{"formula": "ScHfAg4", "sg": "No. 123", "xc": "DFT-HSE06", "volume per atom [Å³ per atom]": 18.7}
{"formula": "KPF6", "sg": "No. 148", "xc": "DFT-r2SCAN", "volume per atom [Å³ per atom]": 13.0, "experiment": "KPF6 (Pa-3): volume = 14.32 Å³/atom (diffraction)"}
{"formula": "Ca2Rh3Zn", "sg": "R-3m", "xc": "DFT-r2SCAN", "volume per atom [Å³ per atom]": 17.6}
{"formula": "HfNF", "sg": "No. 166", "xc": "PET-MAD-S 1.6 (machine-learned potential)", "volume per atom [Å³ per atom]": 11.5}
{"formula": "ordered GaP0.125As0.625Sb0.25", "sg": "No. 160", "xc": "PET-OMAD-S+D3(BJ) (machine-learned potential)", "volume per atom [Å³ per atom]": 23.0}
{"formula": "MgCdInBi", "sg": "No. 47", "xc": "DFT-r2SCAN", "volume per atom [Å³ per atom]": 25.5}
{"formula": "TaTi2", "sg": "No. 65", "xc": "DFT-r2SCAN", "volume per atom [Å³ per atom]": 17.3}
{"formula": "Li4SrP2", "sg": "R-3m", "xc": "DFT-r2SCAN", "volume per atom [Å³ per atom]": 17.7}